First-principles data

Measurements on Ba3V2O8 (R-3m) find an optical gap of 3.57 eV (powder, diffuse reflectance edge). With evGW0, we obtain for palmierite-type barium orthovanadate (on the r2SCAN structure) a computed band-gap energy of 6.45 eV. Measurements on LaPO4 (P21/c) find a band gap of 8.7 eV. Calculations on hexagonal lanthanum phosphate [P6₂22] with GW (G0W0@r²SCAN) yield a computed band-gap energy of 8.19 eV. Calculations on monoclinic NiZr₂S₄ [Cm] with GW (G0W0@HSE06) yield a computed band-gap energy of 0.62 eV. Measurements on Ag2SO4 (Fddd) find a band gap of 3.86 eV (orthorhombic, powder, 300 K, UV-vis-NIR diffuse reflectance). Calculations on orthorhombic silver sulfate [Fddd] with GW (G0W0@r²SCAN) yield a computed band-gap energy of 4.07 eV. Measurements on CuInTe2 (I-42d) find a band gap of 0.98 eV. Calculations on CuInTe2 [I-42d] (on the r2SCAN+rVV10 structure) with G0W0@PBE yield a computed band-gap energy of 0.79 eV. When ZnO (P63mc) is measured, the band gap is 3.37 eV (powder, 10 K, photoluminescence). With G0W0@PBE, we obtain for B4 zinc oxide (on the r2SCAN structure) a computed band-gap energy of 2.82 eV. With HSE06, we obtain for orthorhombic rubidium cobalt fluoride [Cmcm] a computed band-gap energy of 4.96 eV. In the lab, RuS2 (Pa-3) shows a band gap of 1.3 eV (pyrite, indirect, approximate, optical absorption). Calculations on pyrite-type ruthenium disulfide [Pa3̄] (on the r2SCAN structure) with G0W0@PBE yield a computed band-gap energy of 1.11 eV. Experiment gives NbFeSb (F-43m) a band gap of 0.41 eV (room-temperature FTIR reflectance). With GW (G0W0@r²SCAN), we obtain for cubic niobium iron antimonide [F4̄3m] a computed band-gap energy of 0.72 eV. With G0W0@r²SCAN, plus r²SCAN's shift by spin-orbit coupling, we obtain for orthorhombic Pb₄V₂O₄(Se₂O₅)(SeO₃)₄ [Fdd2] (on the r2SCAN structure) a computed band-gap energy of 4.13 eV. Calculations on trigonal AgRhIO₆ [P3̄1c] with HSE06 yield a computed band-gap energy of 0.36 eV. Calculations on hexagonal SrAgAs [P6₃/mmc] with GW (G0W0@HSE06) yield a computed band-gap energy of 0.47 eV.